Simulation summary

We ran r2SCAN+rVV10 on triclinic Pb<sub>2</sub>MgZn<sub>7</sub>Sn<sub>2</sub>O<sub>8</sub> (P1, No. 1) and found that its ρ<sub>calc</sub> is 6.79 g/cc, its energy above the convex hull of competing phases is 131 meV atom⁻¹, its E<sub>coh</sub> per atom is 3.81 eV per atom and its density of states at the Fermi level is 0.11 per eV per atom.
When the (0001) trigonal Pt<sub>8</sub>Sb surface (P-3m1, No. 164) is calculated with r²SCAN, the work function φ is 5.09 eV.
We ran r²SCAN on CeMn26Co27 (Pm-3m) and found that its ΔE<sub>f</sub> is -0.12 eV per atom.
We ran r²SCAN on the v<sub>N</sub><sup>×</sup> defect in monoclinic Zr<sub>4</sub>N<sub>2</sub>H (C2/m, No. 12) and found that its change in total cell magnetization due to one vacancy is 0.00 μ_B.
We ran r2SCAN+rVV10 on tetragonal ThP<sub>2</sub>S<sub>6</sub> (P4<sub>2</sub>/m, No. 84) and found that its ΔE<sub>f</sub> is -0.99 eV per atom.
We ran r2SCAN+rVV10 on tetragonal InGeAsO<sub>6</sub> (P4<sub>2</sub>nm, No. 102) and found that its DOS effective mass of electrons m<sub>de</sub> is 0.23 m₀, its hole density-of-states effective mass is 1.67 m₀, its smallest vertical gap to the next band up among states near the conduction band edge is 2.14 eV, its m*<sub>e</sub> along the lightest axis is 0.21 m₀, its electron effective mass in the heaviest direction is 0.25 m₀ and its splitting between the spin-up and spin-down conduction band minima is 0.00 eV.
We ran r²SCAN on triclinic CsCa<sub>4</sub>Nb<sub>5</sub>WO<sub>20</sub> (P-1, No. 2) and found that its average surface energy of the equilibrium crystal shape is 0.38 J m⁻², its area fraction of the dominant facet family in the Wulff shape is 67 %, its equilibrium morphology flatness is 4.35, its elongation of the equilibrium crystal shape is 1.03, its sphericity of the equilibrium crystal shape is 0.64 and its ΔE<sub>f</sub> (5 nm particle) is -2.922 eV per atom.
We ran r²SCAN on the (100) tetragonal HfZrO<sub>4</sub> surface (P-4m2, No. 115) and found that its surface energy γ is 1.52 J m⁻².
When hexagonal Sr<sub>10</sub>(O<sub>2</sub>)(PO<sub>4</sub>)<sub>6</sub> (P-6, No. 174) is calculated with r²SCAN, the ρ<sub>calc</sub> is 4.07 g/cc, the energy above the convex hull of competing phases is 7 meV atom⁻¹ and the E<sub>coh</sub> per atom is 5.75 eV per atom.
When trigonal CaIr<sub>2</sub>P<sub>2</sub> (P3<sub>2</sub>21, No. 154) is calculated with r²SCAN, the magnetic moment per atom is 0.00 μB/atom.
We ran a hydrogen-like model (on r2SCAN+rVV10's band mass) on the Hf<sub>Al</sub> defect in rhombohedral Al<sub>2</sub>S<sub>3</sub> (R3m, No. 160) (remark: a hydrogen-like estimate) and found that its HSE06 hafnium donor ionization energy is 0.08 eV and its HSE06 ionization energy of the deepest defect level, measured from the nearer band edge is 0.08 eV.
We ran r2SCAN+rVV10 on the (103) tetragonal BaCu<sub>2</sub>O<sub>2</sub> surface (I4<sub>1</sub>/amd, No. 141) and found that its surface energy γ is 0.89 J m⁻².
When monoclinic La<sub>8</sub>Ga<sub>16</sub>O<sub>35</sub>Te (Cm, No. 8) is calculated with r2SCANh, the theoretical E<sub>g</sub> (direct) is 3.20 eV, the theoretical E<sub>gap</sub> with SO coupling is 3.13 eV, the ρ<sub>calc</sub> is 5.80 g/cc and the energy above the convex hull of competing phases is 119 meV atom⁻¹.
We ran r²SCAN on orthorhombic Zr<sub>5</sub>Sb<sub>2</sub> (Ibam, No. 72) and found that its ρ<sub>calc</sub> is 7.32 g/cc, its energy above the convex hull of competing phases is 72 meV atom⁻¹, its E<sub>coh</sub> per atom is 5.35 eV per atom and its density of states at the Fermi level is 0.74 per eV per atom.
We ran r2SCAN+D4 on trigonal Ga<sub>2</sub>SiS<sub>2</sub> (P-3m1, No. 164) and found that its average volume per atom is 21.5 Å3/atom.
When CdAlSbSe (R3m) is calculated with HSE, the theoretical band gap E<sub>g</sub> is 1.27 eV.
We ran r2SCAN+rVV10 on rhombohedral La<sub>5</sub>RhTe<sub>4</sub> (R-3m, No. 166) and found that its elongation of the equilibrium crystal shape is 1.03, its equilibrium morphology flatness is 1, its area fraction of the dominant facet family in the Wulff shape is 95 %, its average surface energy of the equilibrium crystal shape is 0.63 J m⁻², its ΔE<sub>f</sub> (5 nm particle) is -1.418 eV per atom and its sphericity of the equilibrium crystal shape is 0.82.
When MnN (I4/mmm) is measured, the bulk modulus is 173 GPa (powder, X-ray diffraction in a diamond anvil cell). We ran r²SCAN on MnN (P4) and found that its compression modulus is 199 GPa.
When Co4SiSb2 (P63/mmc) is calculated with r²SCAN, the ρ<sub>calc</sub> is 8.33 g/cc, the energy above the convex hull of competing phases is 107 meV atom⁻¹, the E<sub>coh</sub> per atom is 4.18 eV per atom and the density of states at the Fermi level is 0.42 per eV per atom.
We ran r²SCAN on orthorhombic KC<sub>2</sub>Sb (Immm, No. 71) and found that its compression modulus is 47 GPa.
When the (320) hexagonal CaYAl surface (P6<sub>3</sub>/mmc, No. 194) is calculated with r²SCAN, the work function φ is 3.06 eV.
We ran r2SCAN+rVV10 on monoclinic Mg<sub>2</sub>GeTe<sub>2</sub>Se<sub>2</sub> (C2, No. 5) and found that its average volume per atom is 29.3 Å3/atom.
We ran r²SCAN on rhombohedral Mg<sub>6</sub>B<sub>14</sub>O<sub>26</sub>(SO<sub>4</sub>) (R3, No. 146) and found that its elongation of the equilibrium crystal shape is 1.
We ran HSE on tetragonal Ca<sub>7</sub>Cu<sub>8</sub>ZnO<sub>16</sub> (P-4m2, No. 115) and found that its magnetic moment per atom is 0.00 μB/atom.
When the (011) surface of Ti5TaAlSnO (Pmn21) is calculated with GGA-PBEsol, the surface energy γ is 2.02 J m⁻².
We ran HSE on monoclinic Rb<sub>2</sub>CuNbTe<sub>4</sub> (C2, No. 5) and found that its theoretical E<sub>g</sub> (direct) is 1.73 eV and its theoretical E<sub>gap</sub> with SO coupling is 1.39 eV.
We ran r²SCAN on the (11-20) hexagonal Ru<sub>2</sub>ZnSn surface (P6<sub>3</sub>/mmc, No. 194) (remark: on (11−20), O next to Sn and Zn, H to Ru) and found that its r2SCAN final-state (FS) energy of H<sub>2</sub>O split into neighbouring adsorbates is -0.97 eV.
When Ti6Pb2O (P-3m1) is calculated with r²SCAN (remark: the magnetic order is undecided), the maximum local moment m<sub>max</sub> is 0.38 μ_B, the magnetic polarization J is 0.00 T, the magnitude of the spin polarization at the Fermi level is 0.00 % and the FM stabilisation energy against the most favourable competing order is -3 meV per magnetic atom.
We ran r²SCAN on trigonal Ni<sub>26</sub>RuPt<sub>50</sub>Zn (P3, No. 143) and found that its average volume per atom is 14.1 Å3/atom.
We ran r2SCANh on monoclinic Zn<sub>16</sub>Sn<sub>7</sub>TeO<sub>32</sub> (C2/m, No. 12) and found that its theoretical band gap E<sub>g</sub> is 1.79 eV.
We ran r2SCAN+rVV10 on the (10-14) rhombohedral KLaTe<sub>2</sub> surface (R-3m, No. 166) and found that its surface energy γ is 0.40 J m⁻².
When double perovskite Sr<sub>2</sub>CoUO<sub>6</sub> is calculated with r2SCAN+U, the magnetic moment per atom is 0.00 μB/atom.